Within r²SCAN, tetragonal Co2ZrGe2 in I4/mmm is found to have a formation enthalpy of -0.42 eV per atom.

chalcopyrite BeSiP2 was studied in r²SCAN, where its elastic shear modulus equals 76 GPa and its elastic modulus (E) equals 183 GPa.

orthorhombic Ru15Ti9Ge8 in Amm2 was studied in r²SCAN, where its total magnetic moment per atom equals 0.00 μ_B/atom.

Within r²SCAN, cubic RhSrAs in P213 is found to have an elastic shear modulus of 20 GPa and an elastic modulus (E) of 56 GPa.

LiBS2 in I-42d was studied in HSE06, where its mean atomic volume equals 14.6 A^3/atom.

Within HSE06, monoclinic Ta2VO15As3 in Cc is found to have a calculated energy gap of 3.53 eV.

Within r2SCAN+rVV10, orthorhombic HgLi2Cl4 in Cmmm is found to have a total magnetic moment per atom of 0.00 μ_B/atom.

cubic Ni3Th3Sb4 in I-43d was studied in r²SCAN, where its elastic shear modulus equals 69 GPa and its elastic modulus (E) equals 171 GPa.

triclinic InGe15Te31I in P1 (spin polarisation off) was studied in r2SCAN+rVV10, where its D_calc equals 5.35 g cm⁻³ and its cohesive energy equals 3.01 eV per atom.

orthorhombic Zn4MgO5 in Cmc21 was studied in HSE06, where its calculated direct band gap equals 2.99 eV, its D_calc equals 5.10 g cm⁻³ and its formation energy ΔEcp relative to the most competing phases equals 15 meV/atom. Experiment gives Zn0.8Mg0.2O (alloy, Fm-3m) a smallest direct gap of 4.73 eV (film, abstract says band gap).

Within a learned potential, hexagonal Zn15Cd in P-6m2 (pair: Cd Zn) is found to have a minimum MLIP antisite pair formation energy (cells relaxed with the MLIP, not with DFT) of -0.15 eV.

Within HSE06, orthorhombic Si2SeS3 in Cccm is found to have a calculated direct band gap of 3.18 eV and a calculated SOC-corrected band gap of 3.15 eV.

monoclinic Mg3Bi2O6 in C2/m was studied in r²SCAN, where its ε_elec from r2SCAN equals 3.11.

The (1 1 0) surface of tetragonal Cd2GeSiAs4 in I-4 was studied in r2SCAN+rVV10, where its specific surface energy equals 0.74 J/m².

Within r2SCAN+rVV10, the (0001) surface of KSc2Ta2N5 in R-3m is found to have a work function of 2.70 eV.

The (0 0 1) surface of monoclinic V5CrBeB7As2O32 in P2 was studied in r2SCAN+rVV10 (remark: from the mean of two faces 1.4 eV apart), where its VBM depth below vacuum (semi-local functional) equals 9.27 eV and its electron affinity (semilocal DFT) equals 6.96 eV.

Within r²SCAN, SC16 GaAs in Pa-3 is found to have a minimum anti-site pair energy of 2.07 eV.

rhombohedral Sc7Bi7LaSbO24 in R3 was studied in r²SCAN, where its formation enthalpy equals -2.51 eV per atom.

Within HSE06, cubic GaPtHfLi in F-43m is found to have a calculated energy gap of 1.82 eV.

Within HSE06, orthorhombic Al2YGdO6 in Pmn21 is found to have a calculated energy gap of 6.99 eV.

trigonal NiTe3 in P-3m1 was studied in r2SCAN+rVV10, where its D_calc equals 7.41 g cm⁻³, its cohesive energy equals 3.21 eV per atom and its electronic density of states at the Fermi level N(EF) equals 0.431 per eV per atom.

tetragonal Ti11GeSi4 in I422 was studied in r²SCAN, where its elastic shear modulus equals 93 GPa and its elastic modulus (E) equals 229 GPa.

Within r2SCAN+U, the (0 0 1) surface of orthorhombic CrCs2O4 in Pnma (spin polarisation off) is found to have a valence band maximum below the vacuum level of 5.36 eV.

Within r2SCAN+rVV10, monoclinic Ti2Sc8KCsB16O4 in P2/m is found to have a bulk modulus B of 173 GPa.